| Formula | Symmetry | Case | Theory | Result | experiment |
|---|---|---|---|---|---|
| rhombohedral cadmium zinc sulfide CdZn6S7 | R3m, No. 160 | +3.6% shear strain between [11-20] and [0001] | PBE0 | calculated smallest direct gap 3.406 eV; energy relative to the unstrained cell 2.237 meV/atom; shear stress 0.965 GPa | - |
| orthorhombic Al2 As2 In1 N1 | Imm2, No. 44 | - | LAK | calculated smallest direct gap 0.892 eV | - |
| Cd4SnSiO8 | I-4 | on the lattice of Zn4SnSiO8 | ωB97X | calculated smallest direct gap 7.279 eV | - |
| monoclinic Bi1 Br1 Se1 | P21/m, No. 11 | - | GLLB-SC | calculated smallest direct gap 2.802 eV | Bi1 Br1 Se1 (Pnma): smallest direct gap 1.54 eV (film, room-temperature photoluminescence peak) |